Computed values

| Compound | Symmetry | Case | Method | Remark | Result | experiment |
|---|---|---|---|---|---|---|
| Ge2Sb2Se2Te3 | Cm | - | PET-OMat-S (machine-learned potential) | - | volume 30.8 A^3/atom | - |
| InGa2Sb2As | P3m1 | at 6 gigapascals | GW (G₀W₀@PBE) | - | calculated VBM–CBM gap 0.73 eV | - |
| CuBiTe2 | R3m | - | GGA-PBE | - | volume 33.7 A^3/atom | - |
| C11b NbSi2 | I4/mmm | - | r2SCAN meta-GGA | - | volume 14.7 A^3/atom | NbSi2 (P6222): volume = 14.60 Å³/atom (diffraction) |
| PtFe3SiS2 | R-3m | - | PET-OMat-S (machine-learned potential) | doubtful: it relaxed to a cell whose proportions differ from the given one's by over 8% | volume 13.4 A^3/atom | - |
| TaNbO5 | Pmc2_1 | biaxially strained by -1.2% in the (010) plane | HSE06@PBE | - | calculated VBM–CBM gap 4.64 eV | - |
| cubic tungsten(VI) oxide | - | -1% uniaxial deformation along [110] | r2SCAN meta-GGA | doubtful | electron band mass 0.26 m_0 | unstrained WO3 (P21/c): electron mass = 0.9 m_e (298 K, approximate value) |
| stannite-type CZTSe | - | (100)-plane biaxial strain: +1.5%, cell clamped out of plane | r2SCAN meta-GGA | - | calculated VBM–CBM gap 0.00 eV | unstrained Cu2ZnSnSe4 (I-4): band gap = 1.05 eV (single crystal, electrolyte electroreflectance) |